Simulation summary

formula	symmetry	system	method	result	measured
ZnBeS2	#156	+2% uniaxial strain along [0001]	DFT-PBEsol	bulk modulus B 81 GPa	-
BN	#216	+0.5% biaxial strain in the (111) plane	HSE06@PBE	computed band-gap energy 5.84 eV	unstrained BN (cubic, F-43m): band gap = 6.4 eV
AlAs	-	-3.6% uniaxial strain along [110]	GFN1-xTB (tight binding)	volume per atom 21.4 Å3/atom	unstrained AlAs (F-43m): volume = 22.67 Å³/atom (diffraction)
Al3Cu	#139	-	AM05	N(E) within ~0.2 eV of EF 0.344 states/eV per atom; average electron speed at the Fermi level 12.65 10⁵ m/s	-